Simulation summary

dibarium trisilicate (P21, No. 4) by r2SCAN+D3(BJ)-ATM → volume per atom 15.5 Å3/atom; vs observed: volume = 15.67 Å³/atom (diffraction)
GeSi2O6 (C222, No. 21), +1.6% (001) biaxial strain by GGA-PBEsol → elastic strain energy 2.451 meV/atom, half-trace of the in-plane stress tensor (compression negative) 1.766 GPa
Sc2Ga3 (Immm, No. 71), +1.5% (100) biaxial strain by GGA-PBEsol → DOS within ~0.2 eV of EF 0.727 states/eV per atom
Li5PSe (P4/mmm) by LDA → electron effective mass m* 0.48 m0
Mn3B (Pnma, No. 62) by BEEF-vdW (remark: doubtful: it includes the strain energy of another functional's geometry) → formation energy from the elements 0.00 eV per atom
Ag5Al4 (P-1, No. 2), -1.5% uniaxial strain parallel to [001] by SevenNet-0 (machine-learned potential) → volume per atom 17.0 Å3/atom
Sc3AsSeS (Imm2, No. 44), -1.5% (001) biaxial strain by WC+SOC → DOS within ~0.2 eV of EF 0.454 states/eV per atom
MgZn5Se2Te4 (P3m1, No. 156), [1-100] axis strained by +2.25%, remaining dimensions unchanged by HSE → average nearest-neighbour interatomic distance 2.597 angstrom, smallest first-neighbour distance of tellurium 2.651 angstrom, largest Te–ligand distance in the first coordination shell 2.809 angstrom
AgCd2InS4 (I-42m, No. 121) by PET-MAD-S 1.6+D3(BJ) (machine-learned potential) → lowest ω_opt(Γ) (< 0 if imaginary) 34.72 1/cm
C16H12Te2 (P21, No. 4) by r2SCAN+D3(BJ) → volume per atom 11.8 Å3/atom
scandium iodide (Cmcm, No. 63) by LDA (remark: doubtful: it relaxed to a cell whose proportions differ from the given one's by over 8%) → volume per atom 33.3 Å3/atom
Cu2Co3PtAl2 (Pmmm) by HISS → DOS within ~0.2 eV of EF 0.297 states/eV per atom, spin polarization near the Fermi level -10.98 %, maximum atom-resolved spin moment 1.878 μB
Cd3SbBr3 (Pm-3m, No. 221), -2.4% (111) biaxial strain by GGA-PBEsol → volume per atom 27.0 Å3/atom
CrGeAl2 (I4/mmm, No. 139), applied [100]–[001] shear of +5.4% by PBEsol+DMFT → largest paramagnetic-state d-shell local moment at long times 1.828 μB, maximum short-time (τ = 0) d-shell moment 2.570 μB
Pd7PbAs2 (I4/mmm, No. 139) by r2SCAN+SOC (remark: doubtful) → DOS within ~0.2 eV of EF 0.431 states/eV per atom
P2-NaCoO2 (P63/mmc) by LDA+U → C33 270.6 GPa, C44 69.39 GPa, ν (Hill average) 0.259, aggregate compressional wave velocity VP 7.561 km/s, speed of sound (shear waves, polycrystal) 4.310 km/s, Debye temperature ΘD from the average sound velocity 685.1 K
Hf3Nb2O10 (R-3m) by r²SCAN → D_calc 9.294 g cm⁻³, average nearest-neighbour interatomic distance 2.166 angstrom, lattice constant a 3.532 angstrom, cell length c 43.71 angstrom, average nearest-neighbor distance at the 8-coordinate Nb site 2.164 angstrom
ordered MgSe0.5S0.5 (P-4m2, No. 115), -2% uniaxial strain parallel to [100] by HSE → calculated E_gap 3.76 eV
Sn3Pb3S2Te4 (Pm, No. 6), +1% uniaxial strain parallel to [100] by GGA-PBEsol → volume per atom 29.9 Å3/atom
TiNb2Ru4Al (R-3m, No. 166), ordered R-3m structure with 100% unlike-atom pairs by SG4 → DOS within ~0.4 eV of EF 0.592 states/eV per atom
Au2Pt7 (P-31m, No. 162) by rMS-RPBEl → DOS within ~0.2 eV of EF 1.279 states/eV per atom
Hf2NbGa2 (P4/mbm, No. 127), lattice parameters set to Ta2NbGa2 values by HSEsol → calculated E_gap 0.00 eV
Ir2Te (P63/mmc, No. 194) by SevenNet-l3i5 (machine-learned potential) → bulk elastic modulus 209 GPa
RbTlRuF6 (F-43m) by r²SCAN (remark: doubtful: the average over energy may be far from the value at the Fermi level itself, and can even change the other way) → DOS within ~0.2 eV of EF 0.893 states/eV per atom